1. STO (SrTiO3) [R3m]: B3LYP calculated maximum gap around the Fermi energy 3.721 eV, calculated gap between the highest occupied and lowest unoccupied levels 3.721 eV; vs measured: SrTiO3 (perovskite): band gap = 3.2 eV (approximate value)
2. ZnSc2O4 [R3m]: DFT (PBEsol) electron effective mass 0.44 m₀
3. RuNiGe2 [P2_1]: DFT (PBE) ΔE_f -0.27 eV atom⁻¹
4. LaSbTe [P4/nmm]: DFT (PBEsol) (remark: doubtful) average DOS within approximately ±0.2 eV of the Fermi level 0.235 states/eV per atom
5. β-silicon nitride: HSE06+D3(BJ) calculated maximum gap around the Fermi energy 5.745 eV, calculated gap between the highest occupied and lowest unoccupied levels 5.745 eV; vs measured: Si3N4 (amorphous): band gap = 5.0 eV (approximate value)
6. ordered Cd0.5Zn0.5Te [R3m]: HSE06@PBE calculated energy gap 1.54 eV
7. HfPb2Si3N8 [C2]: PET-MAD-S 1.6 (machine-learned potential) incompressibility 149 GPa
8. alpha-lithium metaborate, (010) slab, 8.7 Å slab: HSE06@PBE calculated energy gap 6.90 eV; vs measured: bulk LiBO2 (P21/c): optical gap = 7.56 eV (vacuum-UV transmission cutoff)
9. HgTiN2 [P3m1]: GLLB-SC calculated E_g (direct) 1.901 eV
10. In2GaSb3 [Pm], Sn_Sb (site 2 of 6), site fraction 1/12: DFT (PBEsol) (remark: doubtful) substitutional energy 0.56 eV
11. ordered Sn0.5Ge0.5F2 [P2_1], ultrathin sheet, 1 layer thick: r2SCAN+rVV10+SOC electron affinity χ 2.41 eV
12. TaNbC2 [R-3m], neutral Ta vacancy, 28-atom cell, from the pure elements: DFT (PBEsol) formation enthalpy 4.56 eV
13. ordered Hf0.5Ti0.5GeTe4 [Cm], ultrathin sheet, 1 layer thick: HSE06 hybrid DFT ionization potential (IP) 5.14 eV
14. Ti2CuZnSi4 [P-4m2], Ta_Ti, dopant: Ta, 25%: DFT (PBE) average DOS within approximately ±0.4 eV of the Fermi level 0.233 states/eV per atom
15. dihafnium sulfide (Hf2S) [P6_3/mmc], (10-10) slab, 8.8 Å slab: DFT (PBEsol) average DOS within approximately ±0.2 eV of the Fermi level 0.907 states/eV per atom
16. germanium-I: GFN1-xTB (tight binding) average volume per atom 24.4 Å3/atom; vs measured: volume = 22.64 Å³/atom (298 K, diffraction)